Compound	Space group	Theory	Result	observed
Na2IrO3	C2/m	BEEF-vdW	m_spin(Ir) 0.47 μ_B	ordered moment = 0.22 μB (single crystal, for Ir, single-crystal neutron diffraction)
ZnBr2	I41/acd	revPBE+D3	volume per atom 28.2 Å3/atom	volume = 29.42 Å³/atom (diffraction)
B19 PdTi	Pmma, No. 51	HSE06+D3	volume per atom 14.7 Å3/atom	PdTi (Pm-3m): volume = 16.08 Å³/atom (diffraction)
weissbergite (thallium antimony sulfide)	P-1, No. 2	PBE0	ΔEf -0.38 eV atom⁻¹	-
BaSO4	Pnma	r2SCAN0	calculated band gap 9.44 eV	-
tetragonal diiron arsenide (Fe2As)	P4/nmm, No. 129	AM05	volume per atom 12.1 Å3/atom	volume = 13.10 Å³/atom (diffraction)
monoclinic zinc tungstate (ZnWO4)	P2/c, No. 13	r2SCAN+rVV10	longitudinal acoustic velocity (vL) 5.58 km s⁻¹; vT 2.74 km s⁻¹; characteristic Debye temperature Θ 410 K	-
tetragonal scheelite bismuth vanadate	-	PBE+U	electronic part of the relative permittivity (εel) 6.91	-
orthorhombic barium zinc fluoride (BaZnF4)	Cmc2_1, No. 36	r²SCAN	elastic stiffness coefficient c33 84.9 GPa; elastic stiffness coefficient c44 19.9 GPa; elastic stiffness coefficient c66 29.5 GPa	-
alpha-chromium	-	revTPSS	volume per atom 11.5 Å3/atom	volume = 11.99 Å³/atom (diffraction)
Bi2MnTe4	R-3m	MS2	ΔEf -0.23 eV atom⁻¹	-
C14 Ru2Gd	-	vdW-DF2	magnetization M 2.25 μB/atom	saturation moment per atom = 2.1 μB (MgZn2 type, 0 K)